Computed values

* strontium calcium iridium oxide (SrCa5Ir2O12) [P1, No. 1]: DFT (PBEsol) net magnetic moment 0.30 μB/atom
* Sc-Ir-Co compound ScIrCo2 [P4/mmm, No. 123], keeping the ScIrRh2 lattice: v2-sregTM net magnetic moment 0.86 μB/atom
* Ni-Co compound Ni3Co [P63/mmc, No. 194], under biaxial strain of +1.2% in the (0001) plane: HISS (remark: doubtful: the run may have ended in a false, metastable or unconverged electronic or spin state) net magnetic moment 1.20 μB/atom; vs observed: unstrained Ni3Co (alloy, Fm-3m): saturation moment per atom 0.9625 μB (magnetic induction)
* strontium chromium oxide (SrCrO2) [P4/mmm, No. 123], +2% (100) biaxial strain, out-of-plane dimension fixed: optPBE-vdW net magnetic moment 0.00 μB/atom
* BaCr2O4 [I41/amd], on the lattice of BaMo2O4: r2SCAN meta-GGA net magnetic moment 0.00 μB/atom
* cobalt arsenide (Co3As) [Pm-3n, No. 223]: HISS net magnetic moment 1.50 μB/atom
* MnTcF6 [Fm-3m], spins alternating (001) planes: r2SCAN meta-GGA net magnetic moment 0.00 μB/atom
* FePt2Ni6 [C2/m]: DFT (PBEsol) net magnetic moment 0.78 μB/atom
* titanium molybdenum selenide (Ti3MoSe6) [R-3, No. 148], keeping the Zr3MoSe6 lattice: r2SCAN meta-GGA net magnetic moment 0.40 μB/atom
* Pt-Co-Ni compound Pt3Co3Ni4 [P3m1, No. 156], keeping the Fe3Co3Ni4 lattice: r2SCAN meta-GGA net magnetic moment 0.85 μB/atom
* barium yttrium cobalt oxide (BaYCo2O5) [P4/mmm, No. 123], spins antiparallel between neighbouring (001) planes: MGGAC net magnetic moment 0.00 μB/atom
* SrMnNiGe2 [C2]: SOGGA net magnetic moment 0.64 μB/atom